Simulation summary

A sheet of Sn2PtS3Se3 [Cm] (1 layer) was studied in HSE06@PBE, where its calculated E<sub>g</sub> equals 1.73 eV.
Within GGA-PBEsol, ordered MgCd<sub>0.5</sub>Zn<sub>0.5</sub>SO [Pm] is found to have a calculated E<sub>g</sub> of 1.23 eV.
Within HSE06@PBE, the (010) surface of Bi3SbS3Te3 [Cm] (4.2 Å film) is found to have a calculated E<sub>g</sub> of 2.40 eV.
Within PBE+D3(BJ), SnO<sub>2</sub>(0001) surface [P3<sub>1</sub>21] (film thickness 10.4 Å) is found to have a calculated E<sub>g</sub> of 1.54 eV. In the lab, bulk SnO2 (tetragonal) shows a band gap of 3.6 eV (bulk value).
Within PBE+D3(BJ), ordered AlAs<sub>0.25</sub>Sb<sub>0.75</sub>(11-20) surface [R3m] (film thickness 4.3 Å) is found to have a calculated E<sub>g</sub> of 1.60 eV.
Sb2Se2Te [R3m] was studied in HSE06@PBE (remark: doubtful: the step to a band edge, which was taken from another method's bands, may not hold here), where its calculated E<sub>g</sub> equals 0.21 eV.
W<sub>3</sub>Ge<sub>2</sub>Si<sub>4</sub>(0 1 0) surface [C2/m] (film thickness 9.2 Å) was studied in GGA-PBE, where its calculated E<sub>g</sub> equals 0.00 eV.
The (110) surface of zinc-blende AlP [F-43m] (13.5 Å film) was studied in PBEsol+D3, where its calculated E<sub>g</sub> equals 1.01 eV. In experiments on bulk AlP (F-43m), the band gap is 2.5 eV (4 K, excitonic edge of the indirect gap).
Within GGA-PBEsol, the (110) surface of Ba2YNbO6 [Fm-3m] (6.0 Å film) is found to have a calculated E<sub>g</sub> of 2.32 eV. In experiments on bulk Ba2YNbO6 (Fm-3m), the band gap is 3.8 eV (powder, diffuse reflectance).
Within LDA, a 2D sheet of orthorhombic GeS [Pnma] (3 monolayers) is found to have a calculated E<sub>g</sub> of 1.31 eV. When GeS (Pnma) is measured, the band gap is 1.6 eV (nanostructure, 60 layers, absorption edge).
Within r2SCAN0, ordered Sc<sub>0.5</sub>In<sub>0.125</sub>Al<sub>0.375</sub>N [P2/m] is found to have a calculated E<sub>g</sub> of 2.96 eV.
Within PBE+D3(BJ), a 2D sheet of Sn<sub>3</sub>PbO<sub>4</sub> [Amm2] (1L nanosheet) is found to have a calculated E<sub>g</sub> of 2.59 eV.
Within HSE06@PBE, perovskite SnSrO<sub>3</sub>(0 0 1) surface [Pnma] (film thickness 8.7 Å) is found to have a calculated E<sub>g</sub> of 2.60 eV. When SnSrO3 (Pnma) is measured, the optical gap is 3.88 eV (298 K, direct allowed transition, undoped, UV-visible absorption).
AlInO<sub>3</sub> [R3c] was studied in AM05, where its calculated E<sub>g</sub> equals 2.46 eV.
GeSiO4 [P21] was studied in HSE06@PBE, where its calculated E<sub>g</sub> equals 6.10 eV.
Within r²SCAN, VHfO<sub>4</sub> [P2<sub>1</sub>/c] is found to have a calculated E<sub>g</sub> of 0.00 eV.
Within GW (G₀W₀@PBE), ordered AlAs<sub>0.5</sub>Sb<sub>0.5</sub> [Pmn2<sub>1</sub>] is found to have a calculated E<sub>g</sub> of 1.46 eV.
Hf2SiGeO8 [Cm] was studied in GGA-PBE, where its calculated E<sub>g</sub> equals 4.31 eV.
Within LDA, AlSi<sub>2</sub>TaO<sub>8</sub> [I-4m2] is found to have a calculated E<sub>g</sub> of 3.89 eV.
Within GGA-PBE, the (001) surface of NiSeS [P21/c] (8.6 Å film) is found to have a calculated E<sub>g</sub> of 0.00 eV.
Fe<sub>3</sub>Re(0001) surface [P6<sub>3</sub>/mmc] (film thickness 8.0 Å) was studied in GGA-PBE (remark: doubtful), where its calculated E<sub>g</sub> equals 0.00 eV.
A (10-10) film of MgTe (about 12 Å thick) was studied in GGA-PBE, where its calculated E<sub>g</sub> equals 2.42 eV.
A 2D sheet of ordered GaTe<sub>0.5</sub>Se<sub>0.25</sub>S<sub>0.25</sub> was studied in PBE+D3, where its calculated E<sub>g</sub> equals 1.46 eV.
Sn<sub>2</sub>ZnNi(10-10) surface [P-3m1] (film thickness 3.6 Å) was studied in GGA-PBEsol, where its calculated E<sub>g</sub> equals 0.00 eV.
A 2D sheet of ordered W<sub>0.5</sub>Mo<sub>0.5</sub>S<sub>1.5</sub>Te<sub>0.5</sub> was studied in GGA-PBEsol, where its calculated E<sub>g</sub> equals 1.62 eV.
Within GGA-PBE, ordered Hg<sub>0.5</sub>Zn<sub>0.5</sub>Se(11-20) surface [P3m1] (film thickness 6.2 Å) is found to have a calculated E<sub>g</sub> of 1.54 eV.
Within vdW-DF-C09, Pd [Fm-3m] is found to have a calculated E<sub>g</sub> of 0.00 eV. When it is measured, the band gap is 0 eV (a metal, no gap).
The (100) surface of ZrO2 [Pca21] (7.9 Å film) was studied in GGA-PBE, where its calculated E<sub>g</sub> equals 3.56 eV. Experimentally, ZrO2 (phase not stated) has a band gap of 5.8 eV (gate oxide).
A (010) film of SrCl2 (about 13 Å thick) was studied in LAK, where its calculated E<sub>g</sub> equals 5.60 eV.
Within HSE06, a thin (100)-oriented layer of ZnNaSb (approximately 11 Å thick, with In on the outermost Na sites) is found to have a calculated E<sub>g</sub> of 0.00 eV.
Within r²SCAN, a 2D sheet of GaSe [C2/m] (1L nanosheet) is found to have a calculated E<sub>g</sub> of 2.06 eV. In experiments on GaSe (trilayer, P-6m2), the band gap is 2.3 eV (few layers, film, 3 layers, scanning tunnelling spectroscopy).
LuSi<sub>2</sub>NbO<sub>8</sub> [I-4m2] was studied in GGA-PBEsol, where its calculated E<sub>g</sub> equals 2.66 eV.